{"compound": "hexagonal YZr2Co13C2", "space_group": "P6/mmm", "method": "GGA-PBE", "volume per atom [Å3/atom]": 12.1}
{"compound": "trigonal InGaP2", "space_group": "P3m1", "method": "MS2", "volume per atom [Å3/atom]": 23.1}
{"compound": "trigonal Zr4Nb2C3N3", "space_group": "P-3m1", "system": "P-3m1 configuration, 17% heteroatomic pairs", "method": "GGA-PBEsol", "volume per atom [Å3/atom]": 11.7}
{"compound": "Sc5AlN6", "space_group": "R3", "method": "GGA-PBE", "volume per atom [Å3/atom]": 13.0}
{"compound": "rhombohedral Ni4GeSi3", "space_group": "R3", "system": "-1.5% biaxial strain parallel to (11-20)", "method": "GGA-PBEsol", "volume per atom [Å3/atom]": 11.4}
{"compound": "tetragonal Pd2NiSn2", "space_group": "I41/amd", "method": "GGA-PBE", "volume per atom [Å3/atom]": 17.9}
{"compound": "hexagonal SiC", "space_group": "P-6m2", "method": "vdW-DF-cx", "volume per atom [Å3/atom]": 13.5, "measured": "SiC (24-layer polytype, R3m): volume 10.37 Å³/atom (diffraction)"}
{"compound": "trigonal GeSi11", "space_group": "P3m1", "method": "SevenNet-l3i5 (machine-learned potential)", "volume per atom [Å3/atom]": 20.7}
{"compound": "cubic AuAgIn", "space_group": "F-43m", "method": "PET-OMAD-S (machine-learned potential)", "volume per atom [Å3/atom]": 21.7}
{"compound": "orthorhombic Na2SnO2", "space_group": "P212121", "method": "GGA-PBEsol", "volume per atom [Å3/atom]": 16.4}
{"compound": "tetragonal Sr2AlTaO6", "space_group": "P4/mmm", "method": "r²SCAN", "volume per atom [Å3/atom]": 12.1}
{"compound": "perovskite RbVF3", "method": "PBE+rVV10L", "volume per atom [Å3/atom]": 14.8, "measured": "volume 14.63 Å³/atom (diffraction)"}
{"compound": "trigonal Hf4ZrNbN6", "space_group": "P3m1", "system": "-3% biaxial strain parallel to (0001)", "method": "GGA-PBE", "volume per atom [Å3/atom]": 11.2}
{"compound": "monoclinic Tl2NiAsO4", "space_group": "P21", "method": "PBE+U", "volume per atom [Å3/atom]": 18.8}
{"compound": "monoclinic Ga2Al2PAs3", "space_group": "Cm", "method": "PET-OMat-S (machine-learned potential)", "volume per atom [Å3/atom]": 22.9}
{"compound": "Sr2HfZrO6", "space_group": "P4/mmm", "method": "GGA-PBEsol", "volume per atom [Å3/atom]": 14.0}